At the PBEsol+U level, DyLi$_2$Pb in Fm$\bar{3}$m shows a total magnetic moment per atom of 1.0 μB per atom.

According to SevenNet-0 (machine-learned potential), Ni$_2$AuSn in Amm2 (remark: doubtful: it relaxed to a cell whose proportions differ from the given one's by over 8%; without LO-TO splitting) has a top zone-centre optical mode of 231 cm^-1.

According to r2SCAN, Fe3Co3Ni in I4mm (-2.4% biaxial strain in the (110) plane) has a DOS near E$_F$ (about ±0.2 eV) of 0.741 states/eV per atom, a spin polarization near the Fermi level of -65.43 %, a largest local spin magnetic moment μ$_{spin}$ of 2.914 Bohr magnetons, a strain energy per atom of 4.559 meV atom⁻¹ and a mean in-plane normal stress in the tension-positive convention of -2.819 GPa.

At the PBEsol level, Mn$_3$N in P6$_3$22 ((10$\bar{1}$0) biaxial strain, ε = -0.8%) shows a volume per atom of 9 Å^3/atom.

At the PBEsol level, CaNiF$_6$ in R$\bar{3}$ shows an E$_{onset}$ (α = 10 μm⁻¹) of 2.595 eV, an imaginary part of the refractive index at 589 nm of 0.153, a n(193 nm) of 0.679 and an imaginary part of the refractive index at 193 nm of 0.016.

According to LAK, PdPt$_4$ in C2/m (at p = 12 GPa) has a DOS near E$_F$ (about ±0.2 eV) of 1.671 states/eV per atom.

According to PET-OMAD-S (machine-learned potential), Ge$_2$SnC$_2$ in C2/m (remark: doubtful: it relaxed to a cell whose proportions differ from the given one's by over 8%) has a VRH shear modulus G of 38.00 GPa, a Hill Young's modulus E$_H$ of 98.81 GPa, a VRH Poisson's ratio of 0.300, a longitudinal sound speed in the polycrystalline material of 4.530 km/s, a transverse elastic wave velocity in the polycrystal of 2.421 km/s and an elastic Debye temperature θ$_D$ of 328.3 K.

According to HISS, Nb$_3$VS$_{10}$ in Pm has a m$_e$* of 0.89 m0.

According to r2SCAN-L, In$_2$F$_3$ in C2/m has a calculated smallest direct gap of 2.138 eV.

At the mBEEF level, DyCuOSe in P4/nmm (-0.75% biaxial strain in the (100) plane) shows a total magnetic moment per atom of 1.2 μB per atom.

At the SCAN+rVV10 level, MgGeS$_2$ in P4/mmm shows a volume per atom of 18 Å^3/atom.

According to MS0, NbVBr$_6$ in Fm$\bar{3}$m has a DOS near E$_F$ (about ±0.2 eV) of 0.572 states/eV per atom, a spin polarization near the Fermi level of -99.87 % and a largest local spin magnetic moment μ$_{spin}$ of 2.600 Bohr magnetons.

At the optPBE-vdW level, Ba$_4$BiO$_6$ in R$\bar{3}$c ((10$\bar{1}$0)-plane biaxial strain: +2.4%, cell clamped out of plane) shows a calculated energy band gap of 0.0 eV.

At the HSE06 level, MnS$_2$ in P6$_3$mc ((0001) biaxial strain, ε = -3.6%) shows a largest local spin magnetic moment μ$_{spin}$ of 3.271 Bohr magnetons. In experiments on unstrained MnS2 (pyrite, Pa-3), the ordered moment is 5 μB (for Mn).

According to PBEsol, ZnGa2O4 in Cmcm has an E$_{onset}$ (α = 10 μm⁻¹) of 3.637 eV, an optical reflectivity at a wavelength of 589 nm of 15.67 %, a n(589 nm) of 2.310, an imaginary part of the refractive index at 589 nm of 0.018, a n(193 nm) of 2.674 and an imaginary part of the refractive index at 193 nm of 0.745. Experiment gives ZnGa2O4 (spinel, Fd-3m) a refractive index of 1.948 (single crystal, at 600 nm, ellipsometry).

At the PBEsol level, Zn$_5$NiSe$_8$ in F$\bar{4}$3m shows a DOS near E$_F$ (about ±0.4 eV) of 0.694 states/eV per atom.

According to TM, CuCoP2O7 in C2 (at 8 GPa) has a total magnetic moment per atom of 0.4 μB per atom.

According to PET-MAD-S 1.6 (machine-learned potential), BeCdHgSe3 in Cm (remark: without LO-TO splitting) has a top zone-centre optical mode of 487 cm^-1.

According to SevenNet-0 (machine-learned potential), Cd$_5$HgS$_4$Se$_2$ in P3m1 has an E$_{form}$ of -0.5 eV/atom.

At the r2SCAN+D3(BJ) level, C$_4$H$_6$I$_2$N$_2$Zn in Cmcm (at p = 8 GPa) shows a wavenumber of the lowest-lying optical phonon at the Brillouin zone centre (negative if imaginary) of -314.5 cm^-1.

According to rVV10, Hf2TaZrS8 in P3m1 has a volume per atom of 22 Å^3/atom.

At the HSE06 level, Mn4AuC2As in P-6m2 shows a calculated energy band gap of 0.0 eV.

According to r2SCAN, cubic perovskite CsMgF$_3$ has a calculated energy band gap of 8.0 eV.

At the PBEsol+DMFT level, T′-phase La$_2$CuO$_4$ shows a highest long-lived on-site d-electron moment in the paramagnetic (PM) phase of 0.153 Bohr magnetons, a max. d-shell μ$_{inst}$ of 0.729 Bohr magnetons and a ratio of the quasiparticle effective mass to the band mass of 1.456.

According to GFN1-xTB (tight binding), Ag5FBr4 in I4/mmm has a wavenumber of the lowest-lying optical phonon at the Brillouin zone centre (negative if imaginary) of -47.57 cm^-1.

According to WC, bcc Si has a volume per atom of 14 Å^3/atom. Experiment gives Si (Fd-3m) a volume of 20.02 Å³/atom (298 K, diffraction).

At the mBEEF level, In$_4$AlP$_4$Sb in R3m (-0.5% uniaxial deformation along [0001]) shows a strain energy per atom of 0.854 meV atom⁻¹ and a uniaxial stress (+ tensile, − compressive) of -0.516 GPa.

According to r2SCAN+D3(BJ), In2GaAlSb4 in P3m1 has a VRH shear modulus G of 26.21 GPa, a Hill Young's modulus E$_H$ of 66.85 GPa, an elastic stiffness constant C$_{11}$ of 87.56 GPa, an elastic stiffness constant C$_{12}$ of 34.86 GPa, an elastic stiffness constant C$_{13}$ of 24.21 GPa and an elastic stiffness constant C$_{33}$ of 104.7 GPa.

According to r2SCAN, LaNi$_2$N$_4$ in I4$_1$/a has a K$_0$ of 139 GPa.

At the optPBE-vdW level, Al$_5$Zn in Pmma shows a DOS near E$_F$ (about ±0.4 eV) of 0.391 states/eV per atom.

According to PBEsol, La$_2$Mn$_2$O$_5$ in Pbam (using the La$_2$Cu$_2$O$_5$ cell parameters) has a total magnetic moment per atom of 0.8 μB per atom.

According to PBEsol, ScRuNiGe$_2$ in I$\bar{4}$m2 has an E$_{form}$ of -0.6 eV/atom.